According to DFT-LDA, a neutral interstitial Cu atom (Cu_i) in WSeTe [P63mc] (24-atom host supercell, chemical potentials taken from the elemental phases) (remark: doubtful: it includes the strain energy of another functional's geometry) has a formation energy of 1.5 eV.

According to MACE-MPA-0 (machine-learned potential), the (1 0 0) surface of Fe4Ni [C2/m] (5.8-Å-thick slab) has a surface energy γ of 2.7 J/m².

According to HSE06@PBE, the (110) surface of zinc-blende MgSe [F-43m] (8.4 Å film) has a conduction band minimum below the vacuum level of 3.2 eV.

According to PW91, Hf2SnS6 [C2/m] has a harmonic mean of the directional hole effective masses of 0.632 mₑ.

At the rev-vdW-DF2 level, Bi at the Te position (Bi_Te) in Hf2ZrSe5Te [P3m1] (sublattice concentration 1/4) shows an electronic DOS in a window of about ±0.4 eV centered on the Fermi energy of 0.200 states/eV per atom.

At the PET-OMAD-S (machine-learned potential) level, Te5Se3 [Pm-3m] shows a cell volume per atom of 27 Å3/atom.

At the GGA-PBE level, the (0 0 1) surface of α-cristobalite GeO2 [P41212] (7.3-Å-thick slab) shows an IP of 8.1 eV.

According to GGA-PBEsol, Co at the Ga position (Co_Ga) (site 2 of 2) in defect chalcopyrite ZnGa2S4 [I-4] (sublattice concentration 1/10) (remark: doubtful) has a total spin moment ms of the cell of 3.98 Bohr magnetons.

According to DFT-LDA, a 2D sheet of CdGeI4 [Pm] (3L) has a calculated Eg (direct) of 2.201 eV.

According to MACE-MPA-0 (machine-learned potential), Co2RuNi2Si10 [Imm2] has a B0 of 177 GPa.

At the PET-OMat-S+D3(BJ) (machine-learned potential) level, a 2D sheet of skippenite (Bi2Se2Te) [R-3m] (2L) shows a cleavage energy Ecl of 0.3 J/m².

At the DFT-LDA level, the (0 1 0) surface of ZrGa2 [Cmmm] (13.0-Å-thick slab) shows an electronic DOS in a window of about ±0.2 eV centered on the Fermi energy of 0.359 states/eV per atom.

When the (110) surface of InP (F-43m) is measured, the electron affinity is 4.38 eV (single crystal, (110) face, photoelectric threshold minus gap). At the revTPSS level, the (110) surface of zinc-blende InP [F-43m] (10.5 Å film) shows a conduction band minimum below the vacuum level of 4.1 eV.

According to DFT-LDA, a 2D sheet of InCr3O4Cl4 has a largest atomic spin magnetic moment of 2.873 Bohr magnetons.

At the GGA-PBEsol level, S at the Se position (S_Se) (6-fold site) in a sheet of ordered Sb2Se1.5Te1.5 (sublattice concentration 1/6) shows an IP of 5.0 eV.

According to GGA-PBE, P at the O position (P_O) in antiperovskite Na3OCl (12.5% P substitution) has a total spin moment ms of the cell of 1 Bohr magnetons and a largest atomic spin magnetic moment of 0.630 Bohr magnetons.

According to GGA-PBE, Hg3Zn3TeS2Se3 [P31m] has a GH of 18.24 GPa, a VRH-averaged elastic modulus E of 48.57 GPa, a maximum zone-centre phonon frequency ω_max of the modelled cell of 271.4 cm⁻¹, a ΔE_mix vs. P3m1 HgZnSSe and P3m1 HgZnTeSe of 0.404 meV atom⁻¹, a νH of 0.332 and a vL (polycrystal) of 3.369 km/s.

According to PET-MAD-S 1.6 (machine-learned potential), the (0 0 1) surface of CuAl4 [Immm] (7.0-Å-thick slab) has a surface energy γ of 1.1 J/m².

According to GGA-PBE, a neutral Al monovacancy (V_Al) (next to 3 As and 1 P) in ordered In0.5Al0.5P0.75As0.25 [R3m] (supercell of 32 atoms) has a calculated largest energy gap near the Fermi level of 0.577 eV and a calculated occupied-unoccupied gap of 0.000 eV.

At the GLLB-SC level, MoSeTe [Pmma] shows a conduction-band effective mass of 0.67 mₑ.

Experiment gives TaS2 (P63/mmc) a work function of 5.6 eV. At the DFT-LDA level, a 2D sheet of 2H-TaS2 (3L) shows a work function of 6.2 eV.

At the DFT-LDA level, a slab cut parallel to the (100) plane of MnO2 (roughly 9 Å in thickness, outermost O sites occupied by S) shows a largest atomic spin magnetic moment of 2.364 Bohr magnetons.

At the DFT-LDA level, the (001) surface of orthorhombic PtSi [Pnma] (14.8 Å film) shows an electronic DOS in a window of about ±0.2 eV centered on the Fermi energy of 0.358 states/eV per atom.

According to GGA-PBE, a neutral Si monovacancy (V_Si) (site 1 of 4) in MoSi4C5 [P3m1] (40-atom host supercell, chemical potentials taken from the elemental phases) has a formation energy of 5.0 eV.